First-principles data

formula  space group  observed  functional  volume at 300 K with vibrations by r2SCAN [Å³ per atom]
ZrSn3O8  P2/m, monoclinic  -  r²SCAN, at 300 K with vibrations  12.39
V2CrMnSi  R3m, rhombohedral  -  r²SCAN, at 300 K with vibrations  12.51
scheelite-type YAsO4  I41/a, tetragonal  YAsO4 (I41/amd): volume = 12.40 Å³/atom (diffraction)  r²SCAN, at 300 K with vibrations  11.79
YCoC  P42/mmc, tetragonal  -  r²SCAN, at 300 K with vibrations  15.42
PON  I41/a  -  r²SCAN, at 300 K with vibrations  16.10
Be2SiO4  I-42d, tetragonal  Be2SiO4 (R-3): volume = 8.75 Å³/atom (298 K, diffraction)  r²SCAN, at 300 K with vibrations  8.21
TlRaO3  I4/mcm, tetragonal  -  r²SCAN, at 300 K with vibrations  16.69
Ti6PdAs  Pm-3, cubic  -  r²SCAN, at 300 K with vibrations  16.05
FeSi-type RuSi  P213, cubic  -  r²SCAN, at 300 K with vibrations  13.10
LiTi2N3  Immm  -  r²SCAN, at 300 K with vibrations  9.45
NiZn2  Pnma, orthorhombic  -  r²SCAN, at 300 K with vibrations  12.46
Mg3BeSi2O8  R3, rhombohedral  -  r²SCAN, at 300 K with vibrations  11.40
post-perovskite CaSnO3  -  CaSnO3 (Pm-3m): volume = 10.97 Å³/atom (diffraction)  r²SCAN, at 300 K with vibrations  12.33
Si  -  volume = 20.02 Å³/atom (298 K, diffraction)  r²SCAN, at 300 K with vibrations  20.28
Y6IrO12  R-3  -  r²SCAN, at 300 K with vibrations  13.63
ThC2  I4/mmm, tetragonal  ThC2 (C2/c): volume = 14.69 Å³/atom (diffraction)  r²SCAN, at 300 K with vibrations  15.56
Li4ZnP2  I212121, orthorhombic  -  r²SCAN+rVV10, at 300 K with vibrations  14.64
Cu3Si  P63/mmc, hexagonal  -  r²SCAN, at 300 K with vibrations  11.84
AlBS3  P63  -  r²SCAN, at 300 K with vibrations  25.05
PtHfO4  P2/m, monoclinic  -  r²SCAN, at 300 K with vibrations  11.72
Lu2MoO6  P2/c  -  r²SCAN, at 300 K with vibrations  11.99
ScGa3S6  P-31c, trigonal  -  r²SCAN, at 300 K with vibrations  29.40
columbite MgNb2O6  -  volume = 11.31 Å³/atom (diffraction)  r²SCAN, at 300 K with vibrations  11.47
CmO2  Fm-3m, cubic  -  r²SCAN, at 300 K with vibrations  13.44